Compound	Space group	System	Theory	Theoretical E_gap [eV]	observed
Ba5(BO3)3F	Pnma	on the r2SCAN structure	G0W0@r²SCAN	6.6	optical gap = 5.42 eV (orthorhombic, Sr5(BO3)3F type, single crystal, 80 K, optical absorption)
Ba2Cu3O4Cl2	I4/mmm, tetragonal	-	r²SCAN0	3.7	-
ilmenite-type MnTiO3	-	DFT+U geometry obtained with the r2SCAN functional	HSE	3.6	-
vacancy-ordered double perovskite Cs2SnI6	-	-	PBE0	1.8	-